## Al2ZnSiN4 (I-4), temperature: 300, grain: 20
r2SCAN results
largest eigenvalue of κ_lat (r2SCAN, phonon BTE, T = 300 K): 72.85 W/(m·K)
directionally averaged lattice thermal conductivity κl at room temperature for a monoisotopic composition (Peierls–Boltzmann equation, r2SCAN): 75.52 W/(m·K)
four-phonon scattering fraction for heat-carrying modes at room temperature from the Boltzmann transport equation with r2SCAN: 2.0 %
cutoff MFP giving half of the total lattice thermal conductivity at room temperature by the BTE with the r2SCAN meta-GGA: 380.1 nm
lattice thermal conductivity along the a axis at room temperature from the Boltzmann transport equation with r2SCAN: 69.59 W/(m·K)
lattice thermal conductivity along the b axis at room temperature (BTE, r2SCAN): 69.59 W/(m·K)

## CdSnP14 (Pnma)
Boltzmann equation in r2SCAN results
coherence fraction κC/(κP + κC) at room temperature from r2SCAN BTE calculations: 5.00 %
mean fractional phonon linewidth at room temperature from r²SCAN Boltzmann transport calculations: 1.20 %
average lattice thermal conductivity at room temperature (r2SCAN): 3.39 W/(m·K)

## BeSiAs2 (P-4m2)
DD-RSH-CAM with spin-orbit coupling results
calculated difference between the lowest direct and fundamental band gaps (E_dir − Eg) in DD-RSH-CAM: 0.31 eV

## Ti2V2C3 (Cmmm)
r2SCAN results
magnetic moment per atom: 0.00 μB per atom

## V5Ta3O20 (P4)
r2SCAN+U results
shear modulus μ: 50 GPa
Young modulus: 112 GPa

## HgPdEr (P-62m)
r2SCAN results
incompressibility: 101 GPa

## Li3Nb4Ru3RhSn4 (P-43m), temperature: 300
Boltzmann equation in PET-MAD, on a structure that the potential relaxed and DFT didn't results
relative coherence contribution to the lattice thermal conductivity at room temperature (BTE, machine-learned potential): 4.16 %
four-phonon scattering rate normalized to the total rate for heat-carrying phonons at room temperature (BTE with MLP force constants): 3.5 %
mean free path above which phonons carry half of the heat at room temperature (Boltzmann transport, machine-learned potential): 38.0 nm
MLIP lattice thermal conductivity in the a direction at room temperature from the phonon BTE: 5.76 W/(m·K)
lattice thermal conductivity κb at room temperature from BTE calculations with an ML potential: 5.76 W/(m·K)
c-axis phonon thermal conductivity κph at room temperature (Boltzmann transport equation, MLFF): 5.76 W/(m·K)

## CrB4 (chromium tetraboride) (Pnnm)
r2SCAN results
incompressibility: 282 GPa
lab value: bulk modulus = 230 GPa (powder, high-pressure X-ray diffraction)